Calculated properties

Within r²SCAN, AcVO4 in I41/a is found to have a bulk modulus B of 125 GPa.
Within r²SCAN, Y₃Rh in Pnma, #62 is found to have an E_f of -0.5 eV per atom.
Experiment gives BiCoO3 (tetragonal perovskite, P4mm) a band gap of 1.7 eV (powder, soft X-ray emission and absorption). Within r²SCANh, bismuth cobaltate in Pnma, #62 is found to have an energy gap at the r²SCANh level of 1.60 eV and an offset of the lowest direct bandgap above the fundamental bandgap with the r2SCANh hybrid functional of 0.03 eV.
Within HSE, Bi₃InS₆ in R3m, #160 is found to have a calculated lowest direct bandgap of 1.34 eV and a calculated E_gap with SO coupling of 0.71 eV.
The (010) surface of CsCoF6 in R-3m was studied in r²SCAN, where its surface energy per unit area equals 0.1 J/m².
HfNb₂C₃ in P3̄m1, #164 was studied in r²SCAN, where its mass per unit volume equals 9.52 g/cc, its E_hull (compound itself excluded from the hull) equals -3 meV/atom, its cohesive energy per atom equals 7.81 eV per atom and its electronic density of states at the Fermi level N(EF) equals 0.26 per eV per atom.
Within r²SCAN, La₅Sn₂O₁₂ in C2/m, #12 is found to have a magnetic moment of 0.1 μB per atom.
Cs2Ba2O3 in R-3m was studied in r²SCAN+rVV10, where its E_f equals -2.1 eV per atom.